According to DD-r2SCANH, α-WSnO4 (biaxial ε∥ = +1.5%, (001) plane) has a calculated band gap of 2.9 eV. In experiments on unstrained WSnO4 (α (orthorhombic), Pnna), the band gap is 1.7 eV (indirect, approximate). According to PBEsol, PbSi3C3Sn [Pm] (biaxial ε∥ = -1%, (001) plane) has a density of states within about 0.2 eV of the Fermi level of 0.280 states/eV per atom, an energy relative to the unstrained cell of 2.428 meV/atom and a mean in-plane stress, positive in tension of -2.532 GPa. At the PBEsol level, YGaCO [P6_3mc] shows a mean electron mass of 0.62 m_e. At the PET-OMat-S (machine-learned potential) level, Cd4Zn2Se5Te [P3m1] shows a volume of 29 Å³/atom. At the HSE06 level, BeCdGe2Bi4 [I-4] shows a calculated band gap of 0.0 eV. According to PET-MAD-S 1.6 (machine-learned potential), ordered Hg0.75Mg0.25Se0.5Te0.5 [R3m] (remark: without LO-TO splitting) has a top optical phonon of 265 cm-1. At the AFQMC level, zinc-blende BP [F-43m] shows a volume of 12 Å³/atom. In experiments on it, the volume is 11.68 Å³/atom (diffraction). According to GFN1-xTB (tight binding), ZrS2 [Pbca] has a volume of 20 Å³/atom. According to r2SCAN+SOC, Ga7P4Sb3 [R3m] (remark: doubtful: it includes the strain energy of another functional's geometry) has an energy of formation of -0.3 eV/atom. At the r2SCAN level, Sr2HfAlO6 [Fm-3m] shows a density of 6.410 g/cm³, a mean distance to the nearest neighbour of 2.091 Å, a lattice constant a of 7.905 Å and a mean distance from the Hf site to its 6 nearest neighbours of 2.057 Å. According to WC, KC (potassium carbide) [Immm] has a calculated smallest direct gap of 3.631 eV. According to HSE06, Ti3VSi2 (titanium vanadium silicide) [Cmmm] (remark: doubtful: it includes the strain energy of another functional's geometry) has an energy of formation of -0.6 eV/atom.